Calculations on silver aluminum disulfide (Pna21, No. 33) (-1.5% uniaxial strain along [001]) with PBEsol yield a volume per atom of 21 Å^3/atom. Experiment gives unstrained AgAlS2 (P3m1) a volume of 18.14 Å³/atom (diffraction).
Calculations on ScAuAl (P-62c, No. 190) (-1.6% biaxial strain in the (10-10) plane) with HSE06 yield a D(E) averaged from about 0.4 eV below to about 0.4 eV above E_F of 0.307 states/eV per atom and a mean in-plane stress σ_∥ (positive = tensile) of -2.546 GPa.
Calculations on FeCo4Pd2Pt3 (Pmm2, No. 25) (at 10 GPa) with vdW-DF2 yield a D(E) averaged from about 0.2 eV below to about 0.2 eV above E_F of 1.037 states/eV per atom, an electron spin polarization in an energy window around E_F of -58.17 % and a largest local spin magnetic moment μ_spin of 2.753 Bohr magnetons.
Calculations on Fe5Hg (Cmmm, No. 65) with PBEsol yield a net spin moment of 2.1 μB/atom.
With HSE06, we obtain for orthorhombic Ag3Sn (+2% biaxial strain in the (100) plane) (remark: doubtful) a D(E) averaged from about 0.2 eV below to about 0.2 eV above E_F of 0.251 states/eV per atom and an energy difference ΔE with respect to the unstrained lattice of 5.758 meV/atom.
Calculations on CuS2F (C2221) with PBEsol+DMFT yield a highest long-lived on-site d-electron moment in the paramagnetic (PM) phase of 0.000 Bohr magnetons, a highest instantaneous on-site magnetic moment of the d electrons of 0.342 Bohr magnetons and an effective mass enhancement of 1.001.
With PBEsol, we obtain for KO4Cl (P42/nmc, No. 137) a crystal density of 2.395 g/cm3, a mean nearest-neighbor separation of 1.701 Å, a cell length a of 5.235 Å, a c of 7.008 Å and an average K-site bond length (12 nearest neighbors) of 3.038 Å. In the lab, KO4Cl (orthorhombic, Pnma) shows a density of 2.524 g/cm³ (284 K, listed as specific gravity).
Calculations on NaLiVF6 (P312, No. 149) with OFR2 yield a D(E) averaged from about 0.2 eV below to about 0.2 eV above E_F of 0.851 states/eV per atom, an electron spin polarization in an energy window around E_F of 100 % and a largest local spin magnetic moment μ_spin of 0.987 Bohr magnetons.
With HLE17, we obtain for NdSH (P4/nmm, No. 129) a net spin moment of 1.0 μB/atom.
Calculations on HfV (Pm-3m, No. 221) (spins up-up-down-down) with WC yield a D(E) averaged from about 0.4 eV below to about 0.4 eV above E_F of 1.340 states/eV per atom, a largest local spin magnetic moment μ_spin of 1.540 Bohr magnetons and an energy relative to the ferromagnetically initialized solution of -82.04 meV per V atom.
Calculations on Ni8Al (I4/mmm, No. 139) (on the lattice of Cr8Al) with PBEsol+DMFT yield a highest long-lived on-site d-electron moment in the paramagnetic (PM) phase of 0.390 Bohr magnetons, a highest instantaneous on-site magnetic moment of the d electrons of 1.046 Bohr magnetons and an effective mass enhancement of 2.361.
Calculations on elemental nitrogen (P63/mmc, No. 194) (+2% biaxial strain in the (0001) plane) with HSE06+D3 yield a m_e* of 1.65 m0.